DFT results

Q: What does r2SCAN+D3 give for Bi2Ge3O9 (space group P63/m)?
A: The isotropic shear modulus is 36.3 GPa, the isotropic Young's modulus is 89.3 GPa, the isotropic Poisson's ratio is 0.232, the elastic constant C11 is 117 GPa, the elastic constant C12 is 20.4 GPa and the elastic constant C13 is 35.4 GPa.

Q: What does r2SCAN+D4 give for post-perovskite CaPtO3?
A: The isotropic shear modulus is 82.2 GPa, the isotropic Young's modulus is 213 GPa, the isotropic Poisson's ratio is 0.295, the elastic constant C11 is 379 GPa, the elastic constant C12 is 105 GPa and the elastic constant C13 is 72.0 GPa.

When Bi12TiO20 (I23) is measured, the C11 is 112 GPa (295 K, piezoelectric resonance) and the C12 is 26 GPa (295 K, piezoelectric resonance).
Q: What does r2SCAN+D3 give for Bi12TiO20 (space group I23)?
A: The isotropic shear modulus is 35.1 GPa, the isotropic Young's modulus is 89.3 GPa, the isotropic Poisson's ratio is 0.273, the elastic constant C11 is 136 GPa, the elastic constant C12 is 30.5 GPa and the elastic constant C13 is 30.5 GPa.

Task: estimate the AM05 result for Ti2InC (space group P63/mmc).
Answer: isotropic shear modulus 106 GPa, isotropic Young's modulus 254 GPa, isotropic Poisson's ratio 0.196, elastic constant C11 306 GPa, elastic constant C12 72.1 GPa and elastic constant C13 59.4 GPa

Experimentally, CsPbBr3 (Pnma) has a Young's modulus of 15.8 GPa.
Q: What does vdW-DF3-opt2 give for orthorhombic CsPbBr3 (space group Pnma) (remark: it relaxed far from the starting structure)?
A: The isotropic shear modulus is 6.74 GPa, the isotropic Young's modulus is 17.9 GPa, the isotropic Poisson's ratio is 0.331, the elastic constant C11 is 31.9 GPa, the elastic constant C12 is 13.4 GPa and the elastic constant C13 is 17.3 GPa.

As measured, Mo (Im-3m) has a shear modulus of 120 GPa (bcc), a Young's modulus of 324 GPa (wire), a Poisson's ratio of 0.293 (fiber), a C11 of 464.8 GPa (298 K, ultrasonic pulse superposition) and a C12 of 168 GPa (single crystal, 298 K).
Q: What does DFT (r2SCAN) give for bcc molybdenum?
A: The isotropic shear modulus is 126 GPa, the isotropic Young's modulus is 327 GPa, the isotropic Poisson's ratio is 0.301, the elastic constant C11 is 491 GPa, the elastic constant C12 is 165 GPa and the elastic constant C13 is 165 GPa.

In the lab, B6O (R-3m) shows a shear modulus of 204 GPa and a Young's modulus of 484 GPa (polycrystal, 99% dense, pulse-echo ultrasound).
Q: What does PBE+D3 give for boron suboxide (B6O) (space group R-3m)?
A: The isotropic shear modulus is 211 GPa, the isotropic Young's modulus is 487 GPa, the isotropic Poisson's ratio is 0.152, the elastic constant C11 is 597 GPa, the elastic constant C12 is 129 GPa and the elastic constant C13 is 51.5 GPa.

Task: estimate the revPBE+D3 result for rhenium tetraboride (ReB4) (space group P63/mmc).
Answer: isotropic shear modulus 244 GPa, isotropic Young's modulus 588 GPa, isotropic Poisson's ratio 0.203, elastic constant C11 613 GPa, elastic constant C12 136 GPa and elastic constant C13 122 GPa

Measurements on PbS (Fm-3m) find a shear modulus of 32.6 GPa (galena, isotropic mean value for mineral), a Young's modulus of 70.2 GPa (rock salt, ultrasonic sound velocity), a Poisson's ratio of 0.28 (rock salt, ultrasonic sound velocity), a C11 of 127 GPa (rock salt, 300 K) and a C12 of 29.8 GPa (300 K).
Task: estimate the SCAN result for galena (lead(II) sulfide).
Answer: isotropic shear modulus 33.3 GPa, isotropic Young's modulus 83.4 GPa, isotropic Poisson's ratio 0.251, elastic constant C11 138 GPa, elastic constant C12 14.7 GPa and elastic constant C13 14.7 GPa

As measured, MgSiO3 (R-3) has a shear modulus of 130 GPa (Brillouin scattering), a Poisson's ratio of 0.24 (akimotoite), a C11 of 472 GPa (ilmenite structure, 298 K), a C12 of 168 GPa (ilmenite structure, 298 K) and a C13 of 78 GPa (single crystal, Brillouin spectroscopy at room conditions). As measured, MgSiO3 (phase not stated) has a Young's modulus of 90 GPa (ceramic).
Q: What does optB88-vdW give for akimotoite (magnesium metasilicate)?
A: The isotropic shear modulus is 124 GPa, the isotropic Young's modulus is 307 GPa, the isotropic Poisson's ratio is 0.240, the elastic constant C11 is 430 GPa, the elastic constant C12 is 141 GPa and the elastic constant C13 is 75.3 GPa.

When CsCl (Pm-3m) is measured, the shear modulus is 10 GPa (cubic, polycrystal, 293 K), the Young's modulus is 25 GPa (cubic, 293 K, polycrystal average from single-crystal data), the Poisson's ratio is 0.266 (298 K, adiabatic, Hill average of single-crystal elastic constants, ultrasonic), the C11 is 36.4 GPa (cesium chloride) and the C12 is 8.82 GPa (CsCl type, single crystal, 298 K, adiabatic).
Task: estimate the DFT (LDA) result for α-cesium chloride.
Answer: isotropic shear modulus 14.1 GPa, isotropic Young's modulus 35.6 GPa, isotropic Poisson's ratio 0.261, elastic constant C11 44.4 GPa, elastic constant C12 15.0 GPa and elastic constant C13 15.0 GPa

In the lab, InP (F-43m) shows a shear modulus of 34 GPa, a Young's modulus of 93.8 GPa (zincblende, isotropic polycrystal average), a Poisson's ratio of 0.37 (zincblende, single crystal, 300 K, stress and strain within (111) plane, derived from measured elastic constants, ultrasound velocity), a C11 of 102.2 GPa (single crystal, 298 K) and a C12 of 56.1 GPa.
Task: estimate the AM05 result for zinc-blende indium(III) phosphide (space group F-43m).
Answer: isotropic shear modulus 33.3 GPa, isotropic Young's modulus 85.2 GPa, isotropic Poisson's ratio 0.281, elastic constant C11 93.8 GPa, elastic constant C12 50.5 GPa and elastic constant C13 50.5 GPa